DFT results

compound; symmetry; case; method; remark; result; experimental value
Al1 B2 Be1; Cmcm; -; DFT-LDA; -; ΔE_f 0.0 eV/atom; -
In3AsSe2Br2; Imm2; -; r2SCAN+rVV10; -; volume per atom 31 A^3/atom; -
Be2 Ni1 Ru1; Fm-3m; -; DFT (PBEsol); -; electrical resistivity at 300 K 10 uOhm cm; -
rhombohedral LaGaO3; R-3c; temperature: 300; r2SCAN meta-GGA; -; "maximum directional lattice thermal conductivity at 300 K from the Boltzmann transport equation with r2SCAN 4.06 W/m-K; r2SCAN BTE phonon thermal conductivity κ_ph in the direction of poorest heat conduction at 300 K 3.17 W/m-K; κ_ph anisotropy ratio (max/min, 300 K, r2SCAN-BTE) 1.28; average LTC at 300 K excluding isotope scattering, from r2SCAN Boltzmann transport calculations 3.47 W/m-K; ⟨Γ/ω⟩ (phonon BTE, r2SCAN, 300 K) 3.7 %; off-diagonal share of the lattice thermal conductivity at 300 K from r2SCAN Boltzmann transport 15 %"; -
Li3S2; P-3m1; gap: HSE06, wavelength: 350, thickness: 500; r2SCAN with independent particles and HSE06's gap; -; "spread of the absorption onset energy E_onset between polarisations 0.15 eV; linear absorption coefficient at a wavelength of 350 nm 0.39 per μm; photovoltaic efficiency limit for an absorber thickness of 500 nm 1.1 %; IPA optical dielectric constant 3.78; Abbe value 23.0"; -
As1 Nb4 P1 Te4; P-3m1; -; r2SCAN+rVV10; -; net spin moment 0.0 μB per atom; -
α-bismuth telluride; -; -; r2SCAN+rVV10; -; "crystal density 7.59 g/cm3; energy above the convex hull of competing phases -64 meV atom⁻¹; E_coh 2.79 eV/atom"; density 7.642 g/cm³ (tellurobismuthite), cohesive energy 2.34 eV per atom (heats of formation)
Os1 Sb1 Te1; P21/c; -; r2SCAN+rVV10; -; calculated band gap 1.0 eV; -
Bi4 Br2 O9 Te2; P4mm; -; r2SCAN+rVV10; without LO-TO splitting; ω_max(Γ) 768 cm⁻¹; -
Sr3Au2O6; P1; -; HSE06 hybrid DFT; -; calculated band gap 2.7 eV; -
C3 Th1; R-3m; -; r2SCAN meta-GGA; -; volume per atom 17 A^3/atom; -
B1 N2 Na3; C2/m; -; HSE06 hybrid DFT; -; calculated band gap 2.8 eV; -
B1 Li1 Mg1; F-43m; wavelength: 250, thickness: 10; DFT (PBEsol); -; "smallest principal value of ħω_p 6.42 eV; plasma frequency anisotropy ω_p,mid/ω_p,max along the principal axes 1; 250 nm reflectivity 37 %; plasmonic quality factor −ε_1/ε_2 at 250 nm 0.40; L* 92; color coordinate a* -9"; -
As2 La1 Pd2; I4/mmm; -; r2SCAN meta-GGA; -; "crystal density 8.48 g/cm3; DOS at the Fermi level 0.296 per eV per atom"; -
L10 CuAu; P4/mmm; -; r2SCAN meta-GGA; -; ΔE_f -0.1 eV/atom; formation enthalpy -18 kJ/mol (at 320 K, by liquid tin solution calorimetry)
Nd2Ge2O7; P41212; temperature: 300; Boltzmann equation in PET-OMat, on a structure that the potential relaxed and DFT didn't; -; "κ_C/(κ_P + κ_C) at 300 K (phonon BTE, ML potential) 15 %; MLIP-BTE ratio of four-phonon to total scattering for heat-conducting modes at T = 300 K 8 %; cutoff MFP giving half of the total lattice thermal conductivity at 300 K by the BTE with a machine-learned force field 25.3 nm"; -